Computed values

Mn5Fe2Pd7 in P4/mmm (on the lattice of Mn5Fe2Ni7) was studied in DFT-HSE06, where its D(E) averaged from about 0.4 eV below to about 0.4 eV above E$_{F}$ equals 0.345 states/eV per atom, its spin polarisation in the vicinity of the Fermi level equals -41.61 % and its maximum local spin moment equals 4.254 Bohr magnetons.

orthorhombic Sc2IrAgAl4 in Amm2, No. 38 (-0.5% (010) biaxial strain) was studied in DFT-r2SCAN, where its d$_{max}$ from Sc to its first coordination shell equals 3.276 angstrom and its lattice strain Δd/d$_{0}$ of the (010) planes equals 0.407 %.

Within DFT-r2SCAN, FePt$_{2}$Ga in P4/mmm is found to have a ΔE$_{f}$ of -0.4 eV/atom.

Rh4Zn3As in I4/mmm was studied in DFT-PBEsol (remark: without LO-TO splitting), where its maximum zone-center phonon frequency (no LO-TO splitting) equals 255 cm-1.

C$_{2}$N$_{2}$S$_{3}$ in Pnma (at 4 GPa) was studied in rev-vdW-DF2, where its CBM effective mass equals 0.71 m_e.

Ni2Al3 in I4/mmm was studied in DFT (LDA), where its D(E) averaged from about 0.2 eV below to about 0.2 eV above E$_{F}$ equals 0.266 states/eV per atom.

Within DFT-HSE06, inverse spinel magnesium ferrite in Imma is found to have a theoretical bandgap energy of 2.7 eV.

Within DFT-r2SCAN, Al$_{4}$Zr$_{2}$C$_{5}$ in R$\bar{3}$m (-1.5% biaxial strain in the (10-10) plane) is found to have a D(E) averaged from about 0.4 eV below to about 0.4 eV above E$_{F}$ of 0.153 states/eV per atom, an energy relative to the unstrained structure of 7.395 meV/atom and a mean biaxial stress (tension positive) of -6.709 GPa.

Within DFT-r2SCAN, ordered Mg$_{0.125}$Cd$_{0.5}$Zn$_{0.375}$S in P3m1 (+0.8% uniaxial strain along [0001]) is found to have a CBM effective mass of 0.20 m_e.

Within DFT (LDA), C4H4I2HgN2 in C2/c (on the lattice of C4H4Br2HgN2) is found to have a harmonic average of the effective mass of holes over crystal directions of 0.361 m_e.

Within DFT-r2SCAN, Hf5Fe4Au in P4/mmm is found to have a K$_{0}$ of 174 GPa.

Within DFT-PBEsol, UAsTe in P4/nmm (+1.5% biaxial strain in the (001) plane) is found to have a length of lattice vector a of 4.133 angstrom, a c of 8.479 angstrom, a crystallographic density D$_{x}$ of 10.10 g/cm³, an average nearest-neighbour interatomic distance of 2.988 angstrom, a min. As–1NN distance of 2.922 angstrom and a d$_{max}$ from As to its first coordination shell of 2.949 angstrom. Experiment gives unstrained UAsTe (UGeTe type, I4/mmm) a density of 9.836 g/cm³ (X-ray diffraction). Experiment gives unstrained UAsTe (P4/nmm) a = 4.167, c = 8.764 Å (diffraction).

Within LAK, TaSi2 in Pnma is found to have a theoretical bandgap energy of 0.0 eV. In experiments on TaSi2 (P6222), the band gap is 0 eV (a metal, no gap).

Within PET-OMat-S (machine-learned potential), Co$_{4}$Pd$_{5}$Ni in P2/m is found to have a lowest Γ-point phonon frequency excluding acoustic modes (imaginary reported as negative) of 39.68 cm-1.

Within MGGAC, CoCrF6 in R-3 is found to have a magnetic moment of 0.1 μ_B/atom.

LaCe$_{2}$Sn$_{3}$Bi$_{6}$ in C2/m (+3% uniaxial strain along [010]) was studied in DFT-PBEsol, where its theoretical bandgap energy equals 0.0 eV.

Y$_{3}$ScAl$_{4}$O$_{12}$ in Pm was studied in DFT-HSE06, where its volume equals 10 Å³ per atom.

MgCd2Hg2S5 in R3m (at 6 GPa) was studied in DFT-r2SCAN, where its CBM effective mass equals 0.13 m_e.

LaV$_{2}$B$_{2}$ in I4/mmm was studied in SCAN, where its D(E) averaged from about 0.2 eV below to about 0.2 eV above E$_{F}$ equals 0.705 states/eV per atom.

C$_{10}$H$_{12}$N$_{2}$O$_{8}$S$_{2}$ in P$\bar{1}$ (at 1.5 GPa) was studied in DFT (LDA), where its theoretical E$_{g}$^dir equals 3.298 eV.

Within WC, a freestanding sheet of CdSn$_{5}$O$_{6}$ (+0.8% biaxial strain in its plane) (remark: doubtful) is found to have a valence band maximum below the vacuum level of 4.7 eV.

Sr$_{6}$TeS$_{4}$Se in C2/m (at 0.5 GPa) was studied in SCAN+rVV10, where its harmonic average of the effective mass of holes over crystal directions equals 0.537 m_e.

PuIr$_{3}$B$_{2}$ in P6/mmm (+0.8% biaxial strain in the (0001) plane) was studied in DFT-PBEsol, where its length of lattice vector a equals 5.663 angstrom, its c equals 2.874 angstrom, its crystallographic density D$_{x}$ equals 17.52 g/cm³, its average nearest-neighbour interatomic distance equals 2.293 angstrom, its min. B–1NN distance equals 2.177 angstrom and its d$_{max}$ from B to its first coordination shell equals 2.177 angstrom.

NaCaLaBr$_{6}$ in P3 was studied in DFT-PBEsol, where its ΔE$_{f}$ equals -2.1 eV/atom.

Within PET-OMat-S (machine-learned potential), Ba$_{2}$NiP$_{2}$ in I4/mmm (at 1 GPa) is found to have a volume of 31 Å³ per atom.

MgFePdPt in Pmma (Pmma order with 75% unlike pairs) was studied in DFT-PBEsol, where its D(E) averaged from about 0.4 eV below to about 0.4 eV above E$_{F}$ equals 0.684 states/eV per atom, its spin polarisation in the vicinity of the Fermi level equals -61.44 %, its maximum local spin moment equals 3.040 Bohr magnetons and its total-energy difference E − E(ordered Pmmm) equals -2.967 meV/atom.

LaMnGe in Pmmn (spins up-down-up-down) was studied in HISS (remark: doubtful: it includes the strain energy of another functional's geometry), where its energy relative to the solution from a ferromagnetic initial guess equals -488.9 meV per Mn atom.

Within DFT-PBEsol, Ti$_{2}$W$_{3}$Ni in C2 (at 4 GPa) is found to have a D(E) averaged from about 0.2 eV below to about 0.2 eV above E$_{F}$ of 0.960 states/eV per atom.

CsRb3Pd2H8 in P-4 (at 2 GPa) was studied in MACE-MPA-0 (machine-learned potential), where its volume equals 20 Å³ per atom.

MnIr$_{3}$Al$_{2}$ in P4/mmm was studied in DFT-PBEsol (remark: not the ground state; doubtful), where its orbital magnetic moment μ$_{L}$ of the most magnetic species equals 0.058 Bohr magnetons.

Within SevenNet-0 (machine-learned potential), moganite (silicon(IV) oxide) (-3% uniaxial strain along [100]) is found to have an energy relative to the unstrained structure of 2.600 meV/atom and a uniaxial tensile stress (negative in compression) of -2.135 GPa.

Within DFT-PBEsol, Ba$_{2}$LaTaO$_{6}$ in R$\bar{3}$ (+1.5% uniaxial strain along [1-100]) is found to have a volume of 16 Å³ per atom.